Simulation summary

Within N12, α-copper indium diselenide is found to have a volume of 24.3 Å³ per atom. As measured, CuInSe2 (I-42d) has a volume of 24.26 Å³/atom (diffraction).
BaGeAs [P-6m2] was studied in GGA-PBEsol, where its volume equals 27.9 Å³ per atom.
Within HSE06 hybrid DFT, GaAl3P3Sb [Cm] (at 2 GPa) is found to have a volume of 21.9 Å³ per atom.
CoAl (cobalt aluminide) [Pmmn] was studied in HSE06 hybrid DFT (remark: doubtful: it relaxed to a cell whose proportions differ from the given one's by over 8%), where its volume equals 13.1 Å³ per atom.
LaNiAl4Ge2 [R-3m] was studied in HSE06 hybrid DFT, where its volume equals 19.5 Å³ per atom.
Within MACE-MPA-0 (machine-learned potential), Be3Cd2STe4 [Cm] is found to have a volume of 25.7 Å³ per atom.
Be2SnSiP4 [I-4] (+2% biaxial strain in the (001) plane) was studied in MACE-MPA-0 (machine-learned potential), where its volume equals 18.7 Å³ per atom.
Within r²SCAN+SOC, ordered Mg0.25Zn0.75Te [Amm2] is found to have a volume of 29.9 Å³ per atom.
Within HISS, Ga2AlSb3 [F222] is found to have a volume of 23.0 Å³ per atom.
Within r2SCAN meta-GGA, Na2LiInBr2Cl4 [P1] (+1.6% uniaxial strain along [100]) is found to have a volume of 26.7 Å³ per atom.
ordered Mo0.25W0.75 [P4/mmm] was studied in r²SCAN+rVV10, where its volume equals 15.8 Å³ per atom.
TiNbSn2As2 [P4mm] was studied in GGA-PBEsol, where its volume equals 19.4 Å³ per atom.
Within SevenNet-l3i5 (machine-learned potential), TiNiC [P-62m] is found to have a volume of 10.0 Å³ per atom.
ordered Cd0.5Zn0.5Te [Cm] was studied in Stillinger-Weber (force field), where its volume equals 31.1 Å³ per atom.
ScGa2Zr3N6 [C2/m] was studied in MACE-MPA-0 (machine-learned potential), where its volume equals 11.5 Å³ per atom.
Within DFT-LDA, MgLa2 [I4/mmm] is found to have a volume of 30.0 Å³ per atom.
Within GGA-PBEsol, CaInGe [P6_3/mmc] is found to have a volume of 23.2 Å³ per atom.
Ag2SeS [Cm] was studied in HISS (remark: doubtful: it relaxed to a cell whose proportions differ from the given one's by over 8%), where its volume equals 21.9 Å³ per atom.
Within LDA+U, BeZn2Te3 [P3m1] is found to have a volume of 25.2 Å³ per atom.
Ga2MoWO8F2 [P-4m2] (+1.6% uniaxial strain along [100]) was studied in PET-OMat-S+D3(BJ) (machine-learned potential), where its volume equals 13.5 Å³ per atom.
Within optB88-vdW, NbSe2 (niobium diselenide) [P6_3/mmc] is found to have a volume of 22.7 Å³ per atom. Experimentally, NbSe2 (P-6m2) has a volume of 22.24 Å³/atom (diffraction).
LuNbO4 (lutetium niobate) [P4/nbm] was studied in mBEEF, where its volume equals 11.7 Å³ per atom.
Within vdW-DF-cx, InAl3Sb4 [Amm2] is found to have a volume of 30.8 Å³ per atom.
Be2SeTe [I-42d] (+0.75% biaxial strain in the (100) plane) was studied in vdW-DF-cx, where its volume equals 19.9 Å³ per atom.